First-principles data

vdW-DF-cx predicts that ErSi [Cmcm] has a formation energy of -0.9 eV per atom.
RPBE predicts that Bi3O4Cl [C2/c] has a formation energy of -1.1 eV per atom.
HSE06+D3 gives LiNO3 [#167] a formation energy of -1.0 eV per atom. Experiment gives LiNO3 (R-3c) a formation enthalpy of -115.47 kcal/mol (298 K).
PBE+U gives BiMnO3 [C2/c] a formation energy of -1.7 eV per atom.
B3LYP gives monoclinic Sm2O3 a formation energy of -3.7 eV per atom. Experiment gives it a formation enthalpy of -1823 kJ/mol (powder, 298.15 K, assessed combustion and solution calorimetry).
vdW-DF-cx gives K2Ce(PO4)2 [#141] a formation energy of -2.6 eV per atom.
SCAN predicts that corundum (Al2O3) has a formation energy of -3.4 eV per atom. Experimentally, it has a formation enthalpy of -1675.7 kJ/mol (α).
revPBE gives cubic Laves phase LaAl2 [#227] a formation energy of -0.5 eV per atom. Measurements on it find a formation enthalpy of -36.1 kcal/mol (298 K).
rVV10 gives CrCl2 [Pnnm] a formation energy of -1.1 eV per atom. Measurements on CrCl2 (Pnnm) find a formation enthalpy of -395.4 kJ/mol (orthorhombic, 298 K).
SCAN predicts that demicheleite-(I) (BiSI) [#62] has a formation energy of -0.4 eV per atom. In experiments on it, the formation enthalpy is -121.2 kJ/mol (powder, 298 K, EMF with an ionic-liquid electrolyte).
optB86b-vdW gives Hf2SnC MAX phase [#194] a formation energy of -0.8 eV per atom.
r2SCAN+D4 predicts that Dy2S3 [#62] has a formation energy of -2.4 eV per atom.